Simulation summary

compound, space group, case, functional, remark, result, experiment
YAlN₂, "Pmc2₁, No. 26", -, r²SCAN, -, net magnetization 0.00 Bohr magnetons per atom, -
ordered Mg₀.₈Hg₀.₂S, "R3m, No. 160", -, r²SCAN, no self-trapped carrier was found, self-trapping energy of the hole polaron 0.00 eV, -
Lu₂Pt (1 0 0), "Pnma, No. 62", -, r²SCAN, -, surface energy per unit area 1.35 J m⁻², -
Mn₂ZrSe₆, "P3̄m1, No. 164", -, r²SCAN+rVV10, the magnetic order is undecided, net magnetization 0.67 Bohr magnetons per atom, -
ordered Cd₀.₅Zn₀.₅Te (1 0 0), "I4̄2d, No. 122", -, r²SCAN+rVV10, -, surface energy per unit area 0.50 J m⁻², -
CdTi₃N₂, "P6₃/mmc, No. 194", -, LDA, -, shear modulus of elasticity 111 GPa; Young modulus 277 GPa, -
Hf₂Zr₂C₃, "C2/m, No. 12", -, r²SCAN, -, ρ_calc 9.35 g/cc; energy above the convex hull of competing phases 21 meV per atom; E_coh 7.67 eV/atom; DOS at E_F 0.32 per eV per atom, -
Zr₄TlC₃, "P6₃/mmc, No. 194", "face: (0 0 1), rich: Tl", r²SCAN, -, (001) surface energy γ for the lowest-energy termination at the thallium-rich limit 1.00 J m⁻²; work function of the energetically preferred (001) termination in the thallium-rich limit 4.39 eV, -
K2Ag2SnTe4, Fmm2, -, r²SCAN+rVV10, -, net magnetization 0.00 Bohr magnetons per atom, -
zirconium disulfide, "P3̄m1, No. 164", start: r²SCAN, GW (G0W0@r²SCAN), -, calculated bandgap energy 1.59 eV, "band gap 1.68 eV (C6, indirect)"
RbNdS₂ (101̄7), "R3̄m, No. 166", -, r²SCAN, -, surface energy per unit area 0.45 J m⁻², -
scandium monotelluride, "P6₃/mmc, No. 194", -, PBEsol, -, shear modulus of elasticity 34 GPa; Young modulus 87 GPa, -
ordered Cs₀.₅Na₀.₅Au, "Pnma, No. 62", -, r²SCAN, -, ρ_calc 7.09 g/cc; energy above the convex hull of competing phases 33 meV per atom; E_coh 2.48 eV/atom, -
MgTa₂N₃, "P6₃/mcm, No. 193", -, HSE06, -, calculated bandgap energy 0.16 eV, -
Ba₂NbO(PO₄)₂F, "P2₁, No. 4", -, r²SCAN, -, heat of formation -3.06 eV/atom, -
Pb₄SnTeS₄, "R3m, No. 160", -, HSE06, -, valence-band N_v*K* at the HSE06 level 1.4; m_h* in the lightest direction (HSE06) 0.10 m₀; maximum effective mass of holes over all directions with the HSE06 hybrid functional 0.11 m₀; min[E_VB1(k) − E_VB2(k)] for the top two valence bands near the VBM (HSE06) 0.72 eV; assured N_v*K* for holes (HSE06) 0.8; assured valence-band density of states effective mass at the HSE06 level 0.10 m₀, -
SrPb3S4, R-3m, (01-15) surface, r²SCAN+rVV10, -, surface energy per unit area 0.48 J m⁻², -
MnIr₄, "I4/m, No. 87", -, r²SCAN, -, root mean square Fermi velocity 3.14 10⁵ m/s; plasma frequency along the a axis 3.70 eV; b-axis plasma frequency 3.70 eV; plasma frequency ω_p along c 4.12 eV, -
Sc2CoIn, P4/mmm, -, r²SCAN, the magnetic order is undecided, maximum on-site magnetic moment 1.58 Bohr magnetons; μ_0M 0.15 T; abs((N_↑ − N_↓)/(N_↑ + N_↓)) at E_F 9 %; E(lowest non-FM order) − E(FM) 3 meV per magnetic atom, -
Sc₁₆RuMo₇O₄₈ (1 0 0), "Fmmm, No. 69", -, r²SCAN, -, surface energy per unit area 0.89 J m⁻², -
LiMgAsO₄, "Pnma, No. 62", -, HSE06, -, calculated lowest direct bandgap 5.85 eV; ρ_calc 3.73 g/cc; energy above the convex hull of competing phases 7 meV per atom, -
CdIn₄As₄S, "R3m, No. 160", -, HSE06, -, calculated bandgap energy 0.48 eV, -
HfAl₂Ge, "I4̄m2, No. 119", -, r²SCAN+rVV10, -, net magnetization 0.00 Bohr magnetons per atom, -
ordered Hg₀.₂₅Cd₀.₇₅S, "P4̄3m, No. 215", substitutional P on the S site (PS), "r²SCAN+rVV10, against HSE06's band edges", -, deepest defect level measured from the nearest band edge 0.65 eV; position of the defect's donor level below E_CBM 1.17 eV; acceptor charge transition level referenced to the VBM 0.65 eV; classical capture barrier height in the configuration coordinate diagram 0.47 eV; acceptor-related emission peak energy 0.73 eV, -
cubic BaNbO₃, -, -, r²SCAN, -, shear modulus of elasticity 99 GPa; Young modulus 253 GPa, -
BaCu₂Sb₂, "P4/nmm, No. 129", -, r²SCAN, -, net magnetization 0.00 Bohr magnetons per atom, -
U2PtAl3, P63/mmc, (10-10) surface, r²SCAN, "on (10−10), with the saddle 1.39 eV below the gas", dissociative adsorption barrier of gas-phase N₂ (r2SCAN) 0.00 eV, -
Ho₆CoSb₂, "P6̄2m, No. 189", -, r²SCAN, -, heat of formation -0.68 eV/atom, -
ScNi, "Pm3̄m, No. 221", -, PBEsol, -, atomic volume 15.2 A^3/atom, volume 15.94 Å³/atom (diffraction)
KSmF₄, "Pnma, No. 62", -, GW (G0W0@r²SCAN), 4f levels left out, calculated bandgap energy 11.56 eV, -
Sr₂₃CuNb₄O₃₂, "Cm, No. 8", -, r²SCAN, -, atomic volume 17.3 A^3/atom, -
CuGaTeS, "I2₁2₁2₁, No. 24", -, r²SCAN+rVV10, -, shear modulus of elasticity 31 GPa; Young modulus 82 GPa, -